DFT results

formula  symmetry  method  remark  result  observed
Co2RhGa4  I4/mmm  r²SCAN  -  volume 13.8 Å³/atom  -
ReRuIr2  Cmcm  r²SCAN  -  shear modulus 219 GPa; Young's modulus 552 GPa  -
IrSb2O5  C2/c  r²SCAN+rVV10  -  magnetic moment 0.00 μB/atom  -
UNb3  R-3m  r²SCAN  the magnetic order is undecided  largest atomic moment 0.45 μB; magnetisation 0.08 T; size of the spin polarisation at Fermi level 1 %; lead of parallel spins over the best other order 1 meV per magnetic atom  -
Mn2SiC  R-3m  r²SCAN  -  bulk modulus 187 GPa  -
NiN2O2F4  P-1  r²SCAN+rVV10  -  largest atomic moment 1.69 μB; magnetisation 0.00 T; lead of parallel spins over the best other order -89 meV per magnetic atom  -
manganese(III) oxide (Mn2O3)  C2/c  r²SCAN+U  -  formation energy -1.86 eV/atom  Mn2O3 (bixbyite, Ia-3): formation enthalpy = -959 kJ/mol (298 K)
KAlTe2  I-42d  r²SCAN  -  theoretical least direct gap 2.74 eV  -
LaMgTiN3  Cmcm  r²SCAN  -  formation energy -1.43 eV/atom  -
Gd2Zn2O5  R-3m  r²SCAN  -  density 5.98 g/cm³; energy above competing phases 269 meV/atom; cohesive energy 5.32 eV/atom  -
Sc4ZrN2  P3m1  r²SCAN  the magnetic order is undecided  magnetic moment 0.15 μB/atom  -
layered LiCrO2  R-3m  r²SCAN+U  -  bulk modulus 138 GPa  bulk modulus = 161 GPa (powder, 300 K, synchrotron X-ray diffraction in a diamond anvil cell with neon)
AlRhO3  C2/m  r²SCAN+U  -  density 5.60 g/cm³  -
AgScMoO5  C2/c  r²SCAN  -  density 4.72 g/cm³; energy above competing phases 86 meV/atom; cohesive energy 5.58 eV/atom  -
Mg4InPSe4  P63mc  r²SCAN+rVV10  -  magnetic moment 0.00 μB/atom  -
FeCo3  Immm  r²SCAN  -  density 8.64 g/cm³; energy above competing phases 9 meV/atom; cohesive energy 4.81 eV/atom; states at Fermi level 0.71 per eV per atom  -